Computed values

Calculations on orthorhombic ordered W0.25Mo0.75S2 [Pmm2] with MACE-MPA-0+D3(BJ) (machine-learned potential) (remark: without LO-TO splitting) yield a highest Γ-point phonon frequency of 484 1/cm.
Calculations on Ba5Bi3 [P63/mcm] (-1% uniaxial strain along [1-100]) with WC (remark: doubtful) yield a density of electronic states g(E) within roughly 0.4 eV on either side of the Fermi level of 0.367 states/eV per atom.
With PBEsol, we obtain for orthorhombic NbW [Cmmm] a mean atomic volume of 16.4 Å³/atom.
Calculations on tetragonal Ba2ZrTiO6 [P4/mmm] with vdW-DF-C09 (remark: doubtful) yield a mh* (harmonic average over directions) of 1.265 m_0.
Calculations on zinc-blende tin monocarbide with r2SCAN yield a Poisson's ratio νH in the Hill approximation of 0.223, a HV (empirical estimate) of 13.98 GPa, a longitudinal wave velocity of the polycrystalline aggregate of 6.212 km s⁻¹, a S-wave velocity of the polycrystalline material of 3.707 km s⁻¹ and an elastic-constant Debye temperature TD of 483.7 K.
Calculations on hexagonal TiSiC2 [P-6m2] with rev-vdW-DF2 yield a frequency of the lowest Γ-point optical mode (negative values denote imaginary frequencies) of -281.4 1/cm.
With HSE06, we obtain for tetragonal Co3Ni3Cd2N2 [P4mm] a computed energy band gap of 0.00 eV.
With r²SCAN+rVV10, we obtain for 1T-nickel ditelluride (+0.75% isotropic strain within the (10-10) plane) a density of electronic states g(E) within roughly 0.2 eV on either side of the Fermi level of 0.507 states/eV per atom and a Fermi-surface average of vF of 6.149 10⁵ m/s.
With PBEsol, we obtain for monoclinic ordered Zr0.25Ti0.75O2 [P2/m] (-2% isotropic strain within the (010) plane) a ΔE vs. the undeformed cell of 10.21 meV per atom and an average of the two in-plane principal stresses (tension taken as positive) of -7.647 GPa.
With GW (G0W0@PBE), we obtain for rhombohedral Li2NbVF6 [R3] (remark: doubtful) a computed minimum direct band gap of 0.844 eV.
Calculations on cubic gold [Fm-3m] with RPBE yield a second-order elastic constant C44 of 22.04 GPa, a Poisson's ratio νH in the Hill approximation of 0.438, a longitudinal wave velocity of the polycrystalline aggregate of 2.838 km s⁻¹, a S-wave velocity of the polycrystalline material of 0.944 km s⁻¹ and an elastic-constant Debye temperature TD of 120.9 K. As measured, it has a C44 of 42 GPa (fcc, 298 K), a Poisson's ratio of 0.42 (fcc, as drawn), a longitudinal speed of sound of 3240 m/s (293 K, hard drawn), a transverse speed of sound of 1.19 km/s (polycrystal) and a Debye temperature of 164 K (calorimetric, from T-cubed law below 20 K).
With r2SCAN, we obtain for a sheet of ReWSe4 a vacuum work function of 4.85 eV.
Calculations on rhombohedral ordered Sn0.125Si0.875C [R3m] (-0.5% [0001] uniaxial strain) with PET-OMAD-S+D3(BJ) (machine-learned potential) yield a mean atomic volume of 10.8 Å³/atom.
With rigid-ion Morse (force field), we obtain for trigonal ordered Ge0.25Si0.75O2 [P312] (P312 site ordering, fraction of unlike pairs = 50%) a ΔE vs. P3 order of -0.056 meV per atom.
With GLLB-SC, we obtain for trigonal Sc2InN3 [P-3m1] (+3.6% shear, axes [0001] and [1-100]) a me* of 0.48 m_0.
With PBE, we obtain for cubic ordered GaSb0.75P0.25 [P-43m] (+1% isotropic strain within the (001) plane) a density of electronic states g(E) within roughly 0.2 eV on either side of the Fermi level of 0.022 states/eV per atom, a ΔE vs. the undeformed cell of 1.366 meV per atom and an average of the two in-plane principal stresses (tension taken as positive) of 0.846 GPa.
With PBEsol, we obtain for rhombohedral Si6C5Ge [R3] a unit-cell edge length a of 5.573 Å, a unit-cell edge length c of 15.89 Å, a theoretical density of 3.512 g/cm^3 and a mean nearest-neighbor separation of 1.941 Å.
Calculations on tetragonal TaCo2Al [P4/mmm] ((110)-layered antiferromagnetic order) with PBEsol yield a magnetic moment of 0.00 μB/atom. In experiments on TaCo2Al (L2_1, Fm-3m), the saturation moment per atom is 0.375 μB.
Calculations on orthorhombic Sn6S5Se [Amm2] (-3% isotropic strain within the (001) plane) with rev-vdW-DF2 yield a computed energy band gap of 0.00 eV.
With LDA+SOC, we obtain for t-elemental selenium ((0001) biaxial strain, ε∥ = +1%, ε⊥ = 0) a computed energy band gap of 0.76 eV. Experimentally, unstrained Se (grey (trigonal), P3121) has a band gap of 1.8 eV.
With PET-OMat-S (machine-learned potential), we obtain for Al3PAsSb [Cm] a bulk modulus of 64 GPa.
With rev-vdW-DF2, we obtain for hexagonal GaBN2 [P-62m] a mh* (harmonic average over directions) of 1.177 m_0.
With PET-OMAD-S (machine-learned potential), we obtain for Cd2BeS2Se [Imm2] a shear modulus (VRH average) of 23.85 GPa, an E_Hill of 63.76 GPa, a Poisson's ratio νH in the Hill approximation of 0.337, a longitudinal wave velocity of the polycrystalline aggregate of 4.499 km s⁻¹, a S-wave velocity of the polycrystalline material of 2.232 km s⁻¹ and an elastic-constant Debye temperature TD of 267.0 K.
With PBEsol, we obtain for a sheet of MoVS4 (-1.6% uniaxial strain in its plane, at right angles to a shortest lattice vector) a vacuum work function of 5.94 eV.
Calculations on a free-standing 2D crystal of indium(II) selenide (uniaxially strained in-plane by -0.8%, normal to a shortest lattice vector) with SevenNet-0 (machine-learned potential) yield a ΔE vs. the undeformed cell of 0.241 meV per atom and a uniaxial stress (tension positive) of -0.267 N/m.
Calculations on a sheet of Hf2ZrSe6 (+3% biaxial strain in its plane) with SevenNet-l3i5 (machine-learned potential) yield a ΔE vs. the undeformed cell of 15.81 meV per atom and a mean in-plane 2D stress (positive = tensile) of 1.925 N/m.
Calculations on rhombohedral YScB2O6 [R-3] ((0001) biaxial strain, ε∥ = +3%, ε⊥ = 0) with r2SCAN yield a me* of 1.80 m_0.
Calculations on In4Ga2P3Sb3 [Cm] (-0.8% biaxial strain in the (001) plane) with PBEsol0 yield a computed energy band gap of 1.14 eV.
With HSE06@PBE, we obtain for RbAgAu6S4 [Cm] a computed energy band gap of 1.66 eV.
Calculations on hexagonal LiCaGa [P-6m2] with PBEsol yield a formation energy of -0.26 eV/atom.
With PBEsol, we obtain for rhombohedral InGa4P3As2 [R3m] (+2% isotropic strain within the (10-10) plane) a mean atomic volume of 22.8 Å³/atom.
Calculations on Ta3Nb3Si4 [Amm2] (-0.8% biaxial strain in the (001) plane) with PBE yield a unit-cell edge length a of 3.492 Å, a unit-cell parameter b of 9.454 Å, a unit-cell edge length c of 9.572 Å, a theoretical density of 9.814 g/cm^3, a mean nearest-neighbor separation of 2.541 Å and a minimum first-shell distance around Ta of 2.586 Å.